| formula | symmetry | case | observed | theory | remark | atomic volume [Å3/atom] |
|---|---|---|---|---|---|---|
| hexagonal Si3As3N | P63/m | +3% biaxial strain in the (0001) plane | - | PET-OMat-S+D3(BJ) (machine-learned potential) | - | 20.9 |
| rhombohedral Bi4Se3 | R-3m | - | volume = 30.08 Å³/atom (diffraction) | DFT-PBE | - | 32.0 |
| monoclinic InGaAlN3 | Cm | +2% uniaxial strain along [100] | - | DFT-PBE | - | 12.8 |
| orthorhombic CaPbTi2O6 | Pmm2 | -0.75% uniaxial strain along [010] | - | CHGNet 0.3.0 (machine-learned potential) | doubtful: it relaxed to a cell whose proportions differ from the given one's by over 8% | 13.7 |
| rhombohedral PbHgS2 | R-3m | at 1 GPa | - | DFT (r2SCAN) | - | 23.4 |
| orthorhombic perovskite barium titanate | - | -0.75% uniaxial strain along [001] | unstrained BaTiO3 (Amm2): volume = 12.87 Å³/atom (diffraction) | DFT-PBEsol | - | 12.8 |
| monoclinic BaSnP2O8 | C2/m | -4.5% uniaxial strain along [010] | unstrained BaSnP2O8 (C2/m): volume = 14.13 Å³/atom (293 K, diffraction) | MACE-MPA-0 (machine-learned potential) | - | 14.7 |
| tetragonal CuBiOTe | P4/nmm | +2% biaxial strain in the (100) plane | - | DFT (r2SCAN) | - | 20.1 |
| orthorhombic AlNbO4 (aluminum niobate) | Imm2 | +3% biaxial strain in the (001) plane | - | DFT-PBEsol | - | 16.9 |
| rhombohedral ordered MgSn0.5Ge0.5O3 | R3 | -0.5% biaxial strain in the (0001) plane | - | rigid-ion Morse (force field) | - | 10.6 |
| trigonal Ge3SeTe2 | P-3m1 | - | - | DFT (r2SCAN) | - | 25.0 |
| Pr2Pt3Ni6 | R-3c | - | - | DFT-PBE | - | 16.4 |
| hexagonal CdIn | P-6m2 | - | - | DFT-PBE | - | 25.6 |
| trigonal Hf2TiNb3N6 | P3m1 | - | - | PET-OMAD-S (machine-learned potential) | - | 10.6 |
| monoclinic HfPtS4 | P2/m | -1% biaxial strain in the (100) plane | - | PET-OMAD-S+D3(BJ) (machine-learned potential) | - | 18.2 |
| monoclinic ordered Y3Sc0.5In0.5N4 | P2/m | +0.5% biaxial strain in the (001) plane | - | DFT-PBE | - | 14.2 |
| rock-salt TaC | Fm-3m | -0.8% biaxial strain in the (001) plane | unstrained TaC (Fm-3m): volume = 11.04 Å³/atom (diffraction) | DFT-PBE | - | 11.1 |
| Cu2HN | R3m | - | - | PBE+D3(BJ) | - | 9.6 |
| orthorhombic ZrTi2TaSi8 | Pmm2 | - | - | DFT (LDA) | - | 14.4 |
| tetragonal TlCuSnN2 | P-4m2 | - | - | DFT (r2SCAN) | - | 18.1 |
| monoclinic ordered Ge0.75Si0.25 | Cm | -1.5% biaxial strain in the (001) plane | - | DFT-PBEsol | - | 21.7 |
| rhombohedral RuIr3O8 | R-3 | -0.8% biaxial strain in the (0001) plane | - | MACE-MPA-0 (machine-learned potential) | - | 10.1 |
| orthorhombic ordered Si0.5Sn0.5 | Imm2 | - | - | GFN1-xTB (tight binding) | - | 27.2 |
| rhombohedral Bi2Te3 (bismuth telluride) | R-3m | +1.6% biaxial strain in the (0001) plane | unstrained Bi2Te3 (R-3m): volume = 33.95 Å³/atom (diffraction) | DFT (LDA) | - | 33.6 |
| wurtzite Si0.5Ge0.5 | P63mc | - | - | DFT-PBE | - | 22.1 |
| rhombohedral YInGa2O6 | R3 | - | - | MACE-MPA-0 (machine-learned potential) | - | 12.0 |
| corundum-type indium oxide | R-3c | - | volume = 12.61 Å³/atom (diffraction) | PET-MAD-S 1.6 (machine-learned potential) | - | 12.7 |
| trigonal Ga3P2Sb | P3m1 | - | - | PBE+D3 | - | 23.5 |
| sylvite (potassium chloride) | - | at 2 GPa | KCl (Fm-3m) at ambient pressure: volume = 31.15 Å³/atom (diffraction) | optB88-vdW | - | 28.5 |
| Al4N2PAs | Pm | - | - | DFT-PBEsol | - | 15.4 |
| tetragonal IrNi3Si8 | P4/mmm | - | - | DFT (LDA) | - | 13.3 |
| hexagonal molybdenum phosphide | - | +1.6% uniaxial strain along [0001] | unstrained MoP (P-6m2): volume = 14.35 Å³/atom (diffraction) | DFT-PBEsol | - | 14.2 |